According to HSE06 hybrid DFT, Sc2Ba3O6 (101) (space group I4/mmm, no. 139) (12.1 Å film) has a theoretical band-gap energy of 3.95 eV.

At the DFT-LDA level, Ge2Sc2Se5 (space group P-3m1, no. 164) shows a theoretical band-gap energy of 0.70 eV.

At the DFT-LDA level, ordered MgCl1.5Br0.5 (11-20) (space group P-6m2, no. 187) (8.6 Å film) (remark: doubtful: it includes the strain energy of another functional's geometry) shows a γ_surf of 0.18 J m⁻².

At the DFT (PBE) level, neutral antisite Ta on the Nb sublattice in ordered Ta0.5Nb0.5C (space group P-6m2, no. 187) (32-atom cell, from the pure elements) shows an E_f of -0.10 eV.

According to PBE+D3, the (110) surface of Cs2LiCl3 (space group Cmcm) (12.6 Å film) (remark: doubtful: it includes the strain energy of another functional's geometry) has a γ_surf of 0.33 J m⁻².

According to PBE0@PBE, the (10-10) surface of 4H-SiC (space group P63mc) (5.3 Å film, hydrogen-capped) has a theoretical band-gap energy of 4.90 eV. Experiment gives bulk SiC (4H, P63mc) a band gap of 3.26 eV (indirect).

At the RPBE+D3 level, the (110) surface plane of SnS2 (tin disulfide) (space group I-42d, no. 122) (5.7 Å film) shows an E_vac − E_CBM of 3.86 eV. In experiments on SnS2 (P-3m1), the electron affinity is 4.16 eV (single crystal, 300 K, slight surface contamination, possible band bending, XPS and IPES).

At the HSE06@PBE level, AlGaInAs3 (space group P3m1, no. 156) shows a theoretical band-gap energy of 0.90 eV.

At the PBE+D3(BJ) level, SeS5 (space group C2, no. 5) shows a density of 2.778 g/cm3, a nearest-neighbor distance averaged over all atoms of 2.112 angstrom, a unit-cell parameter a of 11.80 angstrom, a unit cell dimension b of 4.169 angstrom, a lattice parameter c of 7.562 angstrom and a lattice angle β of the conventional cell of 129.7 deg.

At the r2SCAN+rVV10 level, neutral antisite P on the Rh sublattice in antifluorite dirhodium phosphide (24-atom cell) shows a DOS within ~0.4 eV of E_F of 0.312 states/eV per atom.

At the r2SCAN meta-GGA level, ordered PbS0.5Se0.5 (100) (space group Pmn2_1, no. 31) (8.6 Å film) (remark: doubtful: it includes the strain energy of another functional's geometry) shows a γ_surf of 0.26 J m⁻².

According to PBE+D3, the (11-20) surface plane of In2S3 (indium sulfide) (space group R-3, no. 148) (9.7 Å film) has an E_vac − E_CBM of 5.04 eV.

At the HSE06 hybrid DFT level, ZnCd2S2Se (100) (space group Imm2, no. 44) (8.1 Å film) shows a theoretical minimum direct energy gap of 2.825 eV.

At the DFT (PBEsol) level, Al3Ni2Pt (010) (space group Cmmm, no. 65) (6.2 Å film) shows a nearest-neighbor distance averaged over all atoms of 2.501 angstrom, a separation of the film's two opposite outermost atomic planes of 4.434 angstrom and a separation of the closest pair of atoms of 2.441 angstrom.

At the MACE-MPA-0 (machine-learned potential) level, PdAg2O2 (010) (space group Immm, no. 71) (9.1 Å film) shows a γ_surf of 0.68 J m⁻².

At the HSE06 hybrid DFT level, beta-mercury sulfide (110) (10.4 Å film) shows a theoretical band-gap energy of 1.37 eV. Experimentally, HgS (F-43m) has an optical gap of 0.54 eV (film, absorption edge from transmission and reflection).

According to DFT (PBEsol), α-tin (110) (space group Fd-3m, no. 227) (6.9 Å film, hydrogen-capped) has a nucleus-to-nucleus film thickness excluding hydrogen atoms of 4.514 angstrom and a d_min (non-H atoms only) of 2.804 angstrom.

At the HSE06@PBE level, the (100) surface of CsCNS (space group Pnma) (4.1 Å film) shows an ionisation energy of 6.58 eV.

At the PET-MAD-S 1.6 (machine-learned potential) level, ordered K4Sb2.5P0.5 (space group Cm, no. 8) shows a polycrystalline transverse sound velocity of 1.843 km/s and an elastic Debye temperature θ_D of 180.6 K.

According to r2SCAN meta-GGA, trirutile iron tellurate (remark: not the ground state) has a DOS within ~0.4 eV of E_F of 0.051 states/eV per atom, a spin polarisation near the Fermi level of 0.90 % and a maximum site-projected spin moment of 3.969 Bohr magnetons. In experiments on Fe2TeO6 (P42/mnm), the ordered moment is 4.19 μB (for Fe, 4.2 K).

At the MACE-MPA-0 (machine-learned potential) level, Ge6Se7S5 (space group P1, no. 1) (remark: doubtful: it relaxed to a cell whose proportions differ from the given one's by over 8%) shows a B_0 of 11 GPa.

At the MACE-MPA-0 (machine-learned potential) level, InY2 (11-20) (space group P6_3/mmc, no. 194) (5.3 Å film) shows a γ_surf of 0.82 J m⁻².

At the r2SCAN meta-GGA level, Al2CuNi (110) (space group P4/mmm, no. 123) (8.2 Å film) shows a DOS within ~0.2 eV of E_F of 0.351 states/eV per atom.

According to PET-OMAD-S (machine-learned potential), RuWO4 (010) (space group Cmmm, no. 65) (10.3 Å film) has a γ_surf of 1.23 J m⁻².

According to DFT (PBE), the (001) surface plane of halite (sodium chloride) (14.0 Å film) has an E_vac − E_CBM of 1.74 eV. As measured, NaCl (Fm-3m) has an electron affinity of 0.5 eV.

According to DFT-LDA, a sheet of GeH (germanium monohydride) (space group P-3m1, no. 164) (2 layers) has an ionisation energy of 5.00 eV.

According to rev-vdW-DF2, PtTe (space group R-3m) has a volume per atom of 23.2 Å^3/atom. In the lab, it shows a volume of 22.65 Å³/atom (diffraction).

According to PBE+D3(BJ), a sheet of ordered W0.5Mo0.5S2 (space group Pmmn, no. 59) (1 layer) has an ionisation energy of 5.81 eV.

At the DFT (PBEsol) level, Cu2ScN2I (space group P-6m2, no. 187) shows a ΔH_f of -0.28 eV/atom.

According to PBE+D3(BJ), a Sb-for-S substitution (site 4 of 4) in ordered W0.5Mo0.5STe (space group Pm, no. 6) (12.5% Sb) has a unit-cell parameter a of 6.241 angstrom, a unit cell dimension b of 3.217 angstrom, a lattice parameter c of 13.04 angstrom, an average distance from the dopant site to its 3 nearest neighbors of 2.721 angstrom and a volume change per atom of 1.260 %.

According to DFT (PBE), CoFeAs2 (100) (space group Pmn2_1, no. 31) (5.1 Å film) (remark: doubtful) has an electron work function of 4.50 eV.

According to r2SCAN+D3(BJ), MoTeSe (space group C2/m) has a volume per atom of 23.1 Å^3/atom.